Simulation summary

| compound | space group | theory | remark | result | expt. |
|---|---|---|---|---|---|
| RbTl3S4 | P4/mcc | r²SCAN+rVV10 | - | elastic shear modulus 16 GPa; Young's modulus 40 GPa | - |
| Ga8CoV | Pm-3m | DFT (r2SCAN) | metallic, and in good metals electrons carry most of the heat | average sound velocity v_m 3.55 km/s; longitudinal sound velocity along the fastest direction 5.50 km/s; slowest speed of sound in any crystal direction 3.04 km/s; acoustic impedance Z (polycrystal) 34.4 MRayl; Cahill's glass limit of the phonon thermal conductivity at room temperature 0.88 W m⁻¹ K⁻¹ | - |
| PtTl2S2 | Pbam | r²SCAN+rVV10 | - | heat of formation -0.45 eV/atom | - |
| Mn2Ni3Ca2O12 | P-1 | r²SCAN+U | - | calculated E_gap 1.36 eV | - |
| PdHgF6 | R-3m | DFT (LDA) | - | V/N 11.5 A^3/atom | - |
| ferrous chromate (FeCrO4) | Cmcm | r²SCAN+U | - | magnetic moment 0.67 μ_B/atom | - |
| Sn2P2S6 | Pc | DFT (LDA) | - | V/N 23.2 A^3/atom | volume 22.86 Å³/atom (diffraction) |
| boron trihydride (BH3) | P63/m | r²SCAN+rVV10 | - | lattice energy 19.3 kJ mol⁻¹ | - |
| Th2AsP2 | P4/nmm | rev-vdW-DF2 | - | crystal density 8.34 g/cm³; formation energy with respect to competing phases 57 meV atom⁻¹; DOS at E_F 0.48 per eV per atom | - |
| MgLi8Ge | P4/n | DFT-PBE | - | magnetic moment 0.00 μ_B/atom | - |
| RbZr2N3 | I4/mmm | DFT (r2SCAN) | - | V/N 16.1 A^3/atom | - |
| CoNi2K2F9 | P4/nmm | r²SCAN+U | - | magnetic moment 0.00 μ_B/atom | - |